Simulation summary

Crystal & Space group & Case & Functional & Volume per atom [Å3/atom] & experiment \\
\hline
fluorite-type cobalt disilicide & - & - & DFT (PBE) & 12.9 & volume = 12.87 Å³/atom (diffraction) \\
Cu3InAlO6 & R3m & - & SevenNet-l3i5 (machine-learned potential) & 11.7 & - \\
AlPt3 & Pm-3m & - & DFT (PBEsol) & 14.6 & - \\
RbGaO$_2$ & Fd$\bar{3}$m & +2% isotropic strain within the (001) plane & PET-OMat-S (machine-learned potential) & 19.1 & - \\
Mo & Im-3m & - & MS2 & 15.5 & volume = 15.59 Å³/atom (diffraction) \\
ZrAl3-type MnPd$_3$ & - & without spin polarization & DFT (PBEsol) & 13.6 & MnPd3 (I4/mmm): volume = 14.83 Å³/atom (diffraction) \\
TlAsGe2N4 & I-4 & - & MACE-MPA-0 (machine-learned potential) & 14.3 & - \\
SnAl$_7$ & P4/mmm & - & PET-OMAD-S (machine-learned potential) & 17.5 & - \\